DFT results

Ir5Si (Cmmm); PET-OMat-S (machine-learned potential); bulk modulus: 304 GPa
SnFe3Ge2 (P6/mmm, no. 191); PET-OMat-S (machine-learned potential); volume: 15.4 Å³ per atom
Ag3AlGa2O6 (C2/m, no. 12); r2SCAN (remark: without LO-TO splitting); top optical phonon: 684 cm⁻¹
Li2AcBS4 (I-42m, no. 121); r2SCAN; volume: 19.0 Å³ per atom
YScNi2Al4 (Amm2, no. 38); WC (remark: doubtful: it includes the strain energy of another functional's geometry); energy of formation: -0.66 eV per atom
In8PAs3Sb4 (R3m); PBEsol; elastic constant C44: 20.29 GPa; Poisson's ratio (Hill average): 0.293; Vickers hardness (empirical estimate): 3.532 GPa; longitudinal speed of sound in a polycrystal: 3.791 km/s; transverse speed of sound in a polycrystal: 2.050 km/s; elastic Debye temperature: 216.9 K
Lu3ScB8 (P6/mmm, no. 191), under biaxial strain of +2% in the (11-20) plane, other dimensions fixed; r²SCAN+SOC; calculated band gap: 0.00 eV
BaAg2AuZn (I4mm, no. 107); r2SCAN; density: 8.681 g/cm³; mean distance to the nearest neighbour: 2.769 Å; lattice constant a: 4.577 Å; lattice constant c: 11.24 Å; mean distance from the Ag site to its 8 nearest neighbours: 2.996 Å
NaY2AgSe4 (P2/m, no. 10), -3% [010] uniaxial strain, lateral dimensions fixed; HSE06; lowest optical phonon at the zone centre (negative if imaginary): 16.64 cm⁻¹
Ni2CuAl (I-4m2, no. 119); BEEF-vdW; energy of formation: -0.33 eV per atom [lab value: Ni2CuAl (alloy, Pm-3m): formation enthalpy = -155.6 kJ/mol, or -0.4032 eV/atom (high-temperature direct reaction calorimetry)]
Au4AgSn3 (Pmm2); PBEsol; energy of formation: -0.12 eV per atom
CdSc3N (Pm-3m, no. 221), in the MgSc3N lattice; PET-OMat-S (machine-learned potential); lowest optical phonon at the zone centre (negative if imaginary): 126.1 cm⁻¹
MoPtNi2 (I-4m2, no. 119); WC (remark: doubtful: it includes the strain energy of another functional's geometry); energy of formation: -0.21 eV per atom
Sr2MgCdAl8 (Immm, no. 71); r2SCAN; energy of formation: -0.12 eV per atom
N (C2221, no. 20), pressurized to 3 GPa; r²SCAN+D3(BJ) (remark: without LO-TO splitting); top optical phonon: 2422 cm⁻¹ [lab value: N2 (Pa-3) at ambient pressure: highest zone-centre phonon = 2328 cm⁻¹ (Raman)]
CaYIr2Al (C2, no. 5); HSE12s; volume: 20.1 Å³ per atom